First-principles data

PdCo (space group P3m1, trigonal) by GGA-PBEsol => magnetic moment per atom 1.02 μB per atom; vs experimental value: PdCo (phase not stated): saturation moment per atom = 1.16 μB
Sc4N2Te3 (space group Pnma) by HSE => calculated smallest direct gap 1.787 eV
Sn2Ru (space group P4/mmm, tetragonal) by MACE-MPA-0 (machine-learned potential) => V/N 21.0 A^3/atom; vs experimental value: Sn2Ru (I4/mcm): volume = 19.37 Å³/atom (diffraction)
Sr2BiSbO4BrCl (space group Pm), at 8 GPa by r²SCAN => calculated smallest direct gap 4.035 eV
C6I2N4S2 (space group P2_1/c, monoclinic), P = 6 GPa by HISS+SOC => calculated smallest direct gap 1.033 eV
V6PdPtSi4 (space group Pm, monoclinic), lattice fixed to that of PtPdNi6Si4 by r²SCAN => mean NN distance 2.362 Å, mean radius of the first coordination shell around the vanadium site 2.587 Å
ordered GaTe0.5Se0.5, freestanding sheet by LDA (remark: doubtful) => ionization potential 5.57 eV
Hg4PbTe5 (space group I-4m2, tetragonal) by r²SCAN => calculated smallest direct gap 0.277 eV
Ti5Cr (space group Cmmm) by rMS-RPBEl (remark: doubtful: it includes the strain energy of another functional's geometry) => enthalpy of formation 0.06 eV/atom
Pd2Se3 (space group R-3m) by rev-vdW-DF2 => D(E) averaged from about 0.2 eV below to about 0.2 eV above E_F 0.348 states/eV per atom
wurtzite lithium bromide, P = 3 GPa by optB88-vdW => m_h* (harmonic average over directions) 0.979 m₀
SnAuCu (space group I4/mmm, tetragonal) by r²SCAN => V/N 18.1 A^3/atom
ordered Cs0.5Rb0.5MgSb0.75As0.25 (space group I4mm, tetragonal) by HISS => calculated energy gap 1.85 eV
Al2Mg3Co6Si (space group Immm, orthorhombic) by HSEsol => D(E) averaged from about 0.4 eV below to about 0.4 eV above E_F 0.202 states/eV per atom
PbZrSr2O6 (space group Pmna, orthorhombic) by LDA (remark: doubtful: it includes the strain energy of another functional's geometry) => enthalpy of formation -2.84 eV/atom
Rh2Pt5 (space group C2/m), +1% uniaxial strain along [100] by PET-OMAD-S (machine-learned potential) => elastic strain energy 0.967 meV/atom, uniaxial stress σ (positive in tension) 2.108 GPa